compound  space group  system  functional  computed band gap [eV]  measured
YRuPO  P4/nmm  -  HSE06  0.00  -
Sr2Rh4NiP3  P-4m2  -  PBEsol+DMFT  0.00  -
copper germanium sulphide  Imm2  (001) in-plane biaxial strain of +1.5%  r2SCAN+D3(BJ)  0.00  unstrained Cu2GeS3 (Cc): band gap = 1.59 eV (exciton photoluminescence)
Fe$_{5}$Co$_{6}$In  Immm  -  HISS  0.00  -
C$_{2}$H$_{6}$Zn  P2$_{1}$/c  P = 4 GPa  HSE06+D3  5.18  -
CoRh$_{3}$Bi$_{4}$P$_{4}$  P1  -  rev-vdW-DF2  0.00  -
MgAlInHfO$_{6}$  R3  -  HSE06  5.43  -
Ag$_{2}$CuGeSe$_{2}$Te$_{2}$  P1  -  HSE06  0.00  -
Zr$_{3}$Ga$_{3}$Al$_{2}$  Pmmm  -  HSE06  0.00  -
Mg$_{3}$Zn$_{3}$S$_{4}$Se$_{2}$  P3m1  ε_[1-100] = -1%, uniaxial  r2SCAN50  5.68  -
Li$_{3}$Ba$_{2}$SrAsSb$_{2}$  Amm2  -  LDA  0.90  -
ZrTiSi  P4/nmm  -  LDA  0.00  -
powellite (calcium molybdenum oxide)  -  -  rSCAN  3.85  band gap = 4.76 eV (single crystal, optical absorption edge)
Al2Se3  I41md  -  HSE06  3.55  Al2Se3 (wurtzite, P63mc): band gap = 3.1 eV (298 K)
Pb$_{4}$MgSe$_{3}$Te$_{2}$  R-3m  -  HSE06  0.81  -
CN$_{2}$OSe$_{2}$  P2$_{1}$2$_{1}$2$_{1}$  -  r2SCAN+D3(BJ)  1.18  -
Na2InGaTe4  Pmm2  -  HSE06  1.25  -
MgHgZnTe$_{3}$  Imm2  [010], [001] shear strain component = +3.6%  r2SCAN  1.07  -
La$_{3}$Cu$_{2}$Sn$_{4}$  C2/m  (100) in-plane biaxial strain of -1%  HSE06  0.00  -
InGa3Al4N8  R3m  -  HSE06  2.51  -
cadmium silicon diphosphide chalcopyrite  -  (001) in-plane biaxial strain of -0.75%  HSE06  2.09  unstrained CdSiP2 (chalcopyrite, I-42d): band gap = 2.2 eV (298 K)
TiIrRhGa  I-4m2  -  WC  0.00  -
Hf$_{3}$CrSe$_{8}$  P-3m1  -  HSE06  0.00  -
HfZr$_{2}$TiTe$_{8}$  P2/m  P = 4 GPa  rVV10  0.00  -